First-principles data

Compound; Symmetry; Case; Functional; Calculated band gap [eV]; observed
BaSrAg2P2; P-3m1; -3.6% biaxial strain in the (0001) plane; HSE06 hybrid DFT; 0.23; -
titanium gallium antimonide (Ti6GaSb); Pm-3; -; HISS; 0.00; -
Ba5Bi2OS; P4/mmm; -; DFT (PBEsol); 0.41; -
Ta3TiC2Sn2; P3m1; -; HSE06 hybrid DFT; 0.00; -
cubic antiperovskite Ca3GeO; Pm-3m; at 2 GPa; DFT (PBEsol); 0.00; Ca3GeO (Imma) at ambient pressure: band gap = 0.8 eV (powder, diffuse reflectance)
B3 zinc oxide; -; -0.8% isotropic strain within the (110) plane; DFT (PBEsol); 0.61; unstrained ZnO (zinc blende, F-43m): band gap = 3.27 eV
Al6P5As; P3m1; at 1 GPa; HSE03; 1.77; -
potassium lithium arsenide (KLi2As); R3m; using the KLi2P cell parameters; DFT-LDA; 0.19; -
HfZrGe2Sb2; Imma; -; HSE06 hybrid DFT; 0.00; -
rubidium gold sulfide (RbAuS); Cmcm; -; PBEsol+D3; 1.86; -
CsRbH2Po2; Amm2; -; HISS; 0.00; -
MgSc2Ru; P4/mmm; on the lattice of MgSc2Zr; HSE06 hybrid DFT; 0.00; -